First-principles data

- cubic KF (potassium fluoride) [#225], +0.8% biaxial strain parallel to (111): PBEsol V/N 19 A^3/atom [expt.: unstrained KF (Fm-3m): volume 19.11 Å³/atom (diffraction)]
- monoclinic ordered In0.5Al0.25Ga0.25S0.5Se0.5 [#6]: PET-MAD-S 1.6+D3(BJ) (machine-learned potential) V/N 25 A^3/atom
- rhombohedral Cu2SiCl6 [#146]: r2SCAN+D3(BJ) V/N 20 A^3/atom
- trigonal TaMoCSe2 [#156]: r2SCAN+rVV10 V/N 17 A^3/atom